r2SCAN predicts that In2Ga2STe5 [Cm] (+3% biaxial strain in the (100) plane) has a volume of 34.6 Å³/atom.

PBEsol predicts that IrCoW2 [Pmma, no. 51] (ε_biax = -2.25% in the (010) plane) has a volume of 13.4 Å³/atom.

r2SCAN gives BiSn2Cu6Ni3 [P3m1, no. 156] a volume of 14.1 Å³/atom.

rev-vdW-DF2 predicts that Sb4S3 [R-3m, no. 166] (ε_biax = -1.5% in the (0001) plane) has a volume of 25.9 Å³/atom.

PBEsol predicts that Cu6S5Se [R3m] has a volume of 17.2 Å³/atom.

SevenNet-0 (machine-learned potential) predicts that CoCu [R-3m] (at 10 GPa) has a volume of 10.8 Å³/atom.

PBEsol gives PtNi5Ir4 [Amm2, no. 38] a volume of 12.4 Å³/atom.

r²SCAN+D3(BJ) gives Bi2Sb2STe5 [P2/m, no. 10] (ε_biax = +0.5% in the (001) plane) a volume of 32.7 Å³/atom.

CHGNet 0.3.0 (machine-learned potential) gives NbPt3 [I4/mmm] (-1.2% biaxial strain in the (001) plane) a volume of 16.0 Å³/atom. As measured, unstrained NbPt3 (P21/m) has a volume of 15.35 Å³/atom (diffraction).

PBEsol predicts that Cd2Hg3Te5 [R-3m, no. 166] has a volume of 27.2 Å³/atom.

HSE06+D3 gives HfOI2 [R3m, no. 160] (under 1 GPa) a volume of 23.1 Å³/atom.

HSE06 predicts that Sr2AuAsO6 [C2/m] has a volume of 13.2 Å³/atom.

MACE-MPA-0 (machine-learned potential) gives silica [I4_1/amd, no. 141] (ε_[100] = +1%, uniaxial) a volume of 20.5 Å³/atom. As measured, unstrained SiO2 (P3121) has a volume of 12.62 Å³/atom (diffraction).

r²SCAN+rVV10 predicts that Ti5VTa4 [P4/mmm, no. 123] has a volume of 16.8 Å³/atom.

PBEsol gives Al2InScN4 [P3m1, no. 156] a volume of 12.6 Å³/atom.

PBEsol gives AlMn4Ti [F-43m, no. 216] (ε_biax = -3% in the (111) plane) a volume of 11.6 Å³/atom.

r2SCAN gives 9R-zinc sulfide [R3m, no. 160] a volume of 19.6 Å³/atom. In the lab, ZnS (16-layer polytype, P63mc) shows a volume of 19.78 Å³/atom (diffraction).

r2SCAN gives Cu2SrGeSb2 [P-3m1, no. 164] (ε_biax = +2% in the (0001) plane) a volume of 23.1 Å³/atom.

TM predicts that Cd2CuV [P4/mmm, no. 123] has a volume of 16.6 Å³/atom.

PBEsol predicts that Al4GaAs4Sb [Imm2, no. 44] (ε_biax = +1.5% in the (001) plane) has a volume of 24.4 Å³/atom.

rVV10 gives C6F4Br2 [P2_1/c, no. 14] a volume of 15.7 Å³/atom.

HSE06 gives CaSrO2 [R-3m, no. 166] (ε_biax = +1% in the (0001) plane) a volume of 15.8 Å³/atom.

LAK predicts that Ni3CoGe2 [P4mm, no. 99] (ε_biax = +0.8% in the (001) plane) has a volume of 12.6 Å³/atom.

r2SCAN predicts that Sn5S2SeTe2 [R-3m, no. 166] (ε_biax = +0.8% in the (0001) plane) has a volume of 28.2 Å³/atom.